Simulation summary

[DFT (r2SCAN)] Sr4RhGa3 (Pmm2): interband ε2 (0.5 eV) = 37, interband ε2 (0.75 eV) = 34, interband ε2 (1 eV) = 29, interband ε2 (1.25 eV) = 15, interband ε2 (1.5 eV) = 17, interband ε2 (2 eV) = 13
[DFT (r2SCAN)] CuMg14ZnO16 (Pmmm): hole mass (along a) = 2.0 m_e, hole mass (along c) = 8.0 m_e
[DFT (r2SCAN)] Y3TiNi8 (R3m): shear modulus = 53.7 GPa, Young's modulus = 143 GPa, Poisson ratio = 0.33, density = 7.55 g/cm³, hydrostatic bulk modulus = 139 GPa, universal anisotropy index = 0.08
[DFT (r2SCAN)] SrIr2 (P63/mmc): field gradient Vzz (Sr) = 0.35 ×10²¹ V/m², field gradient's asymmetry (Sr) = 0.00, quadrupole coupling size (Sr) = 2.56 MHz, highest NQR line (Sr) = 0.427 MHz
[DFT (r2SCAN)] Zr4RuZn3 (P4/mmm): shear modulus = 55.6 GPa, Young's modulus = 146 GPa, Poisson ratio = 0.31, density = 7.60 g/cm³, hydrostatic bulk modulus = 130 GPa, universal anisotropy index = 0.41
[r²SCAN+U] NiSbO(PO4)2 (Pnma): mean Bader basin volume (Ni) = 7.8 Å³, mean Bader basin volume (Sb) = 8.8 Å³, mean Bader basin volume (P) = 2.8 Å³, mean Bader basin volume (O) = 15.6 Å³
[r²SCAN+U] Sr2CrO4 (P21/c): volume = 14.9 Å³/atom; vs experimental value: Sr2CrO4 (Pna21): volume 14.80 Å³/atom (diffraction)
[r²SCAN+U] Na2MnU2(C2O4)6·4H2O (P-1): elastic constant (C44) = 14.9 GPa, elastic constant (C55) = 12.0 GPa, elastic constant (C66) = 12.7 GPa, elastic constant (C14) = 0.9 GPa, elastic constant (C15) = -2.8 GPa, elastic constant (C16) = -3.5 GPa
[DFT (r2SCAN)] Ca2RhRuO6 (P21/c): electrons per atom (filled shells, Rh 4d) = 7.2, band centre from the valence band top (filled shells, Rh 4d) = -2.75 eV, electrons per atom (filled shells, Ru 4d) = 5.7, band centre from the valence band top (filled shells, Ru 4d) = -4.50 eV, electrons per atom (filled shells, O 2p) = 5.0, band centre from the valence band top (filled shells, O 2p) = -3.69 eV
[r²SCAN+rVV10] Cs2HgSnI4 (C2/m): energy of formation = -1.04 eV/atom
[r²SCAN+rVV10] Cs2Ra2O3 (P21/c): energy above hull = 53 meV/atom, cohesive energy = 3.87 eV/atom, density = 6.34 g/cm³, formation energy with spin-orbit coupling = -1.957 eV/atom
[DFT (r2SCAN)] ordered MgIn0.5Ga1.5 (C2/c): absorption of a small sphere in water (400 to 700 nm) = 4.2 μm²/μm³, absorption of a small sphere in water (700 to 1350 nm) = 1.1 μm²/μm³
[DFT (r2SCAN)] Au6ZnSb (C2/m): interband ε2 (0.5 eV) = 66, interband ε2 (0.75 eV) = 76, interband ε2 (1 eV) = 58, interband ε2 (1.25 eV) = 41, interband ε2 (1.5 eV) = 30, interband ε2 (2 eV) = 17
[r²SCAN + SOC] ordered Sn0.5Ge0.5S (Pmc21): valence spin splitting = 0.00 meV, valence spin splitting coefficient α = 0.05 eV Å, conduction spin splitting = 18 meV
[r²SCAN+U shifted to the HSE06 gap] NiSc2TiO6 (R3): refractive index at 589 nm (across c) = 2.21, refractive index at 589 nm (along c) = 2.15
[r²SCAN+rVV10] AuSn4As2 (P-1): states at Fermi level with spin-orbit coupling = 0.39 per eV per atom